First-principles data

At the DFT-r2SCAN level, ScCrH2 [Pmmm, No. 47] (ε_[001] = +2%, uniaxial) shows an electronic density of states near the Fermi level (within about 0.2 eV) of 0.298 states/eV per atom, a mean carrier speed at the Fermi energy of 3.601 10⁵ m/s, a spin polarization near the Fermi level of -3.67 % and a max. atomic spin moment ms of 2.889 μB. At the mBJ level, PbSi2C3 [Imm2, No. 44] (ε_[010] = +2.4%, uniaxial) shows a calculated minimum direct energy gap of 1.022 eV. At the DFT (LDA) level, Au3Sb [Pmm2] shows an electronic density of states near the Fermi level (within about 0.2 eV) of 0.306 states/eV per atom and a mean carrier speed at the Fermi energy of 8.386 10⁵ m/s. According to PBEsol+SOC, CsCl-type rubidium iodide [Pm-3m, No. 221] (remark: doubtful) has a hole effective mass (harmonic mean over directions) of 0.765 m_e. According to DFT-PBEsol, LaScHf2O7 [C2, No. 5] (ε_[010] = -0.8%, uniaxial) has an electron band mass of 0.51 m_e. According to DFT-PBEsol, CoSe [P63/mmc] has a V/N of 14.0 A^3/atom. Experimentally, it has a volume of 15.12 Å³/atom (diffraction). According to GW (G0W0@PBE), InGaZnO4 [R3m] has a calculated Eg of 2.82 eV. In the lab, InGaZnO4 (R-3m) shows a band gap of 3.27 eV (powder, optical gap). At the PET-OMat-S (machine-learned potential) level, GeSnPCl [R3m] (remark: doubtful: it relaxed to a cell whose proportions differ from the given one's by over 8%) shows a lowest zone-centre optic mode frequency (negative when imaginary) of 48.27 cm-1.